Calculated properties

InS (space group Pnnm, no. 58) | r2SCAN0 | computed direct band gap: 3.471 eV; vs observed: smallest direct gap 2.58 eV (orthorhombic, single crystal, 10 K, optical absorption)
InGeS₃ (space group C2/m, no. 12) | rVV10 | electron effective mass m*: 0.30 m₀
ordered Sn₀.₅Ge₀.₁₂₅Si₀.₃₇₅ (space group Pmm2, no. 25) | r²SCAN (remark: without LO-TO splitting) | maximum zone-center phonon frequency (no LO-TO splitting): 389 cm^-1
Ti₃C₂Ta (space group P6₃/mmc, no. 194) | SevenNet-0 (machine-learned potential) | bulk modulus B: 200 GPa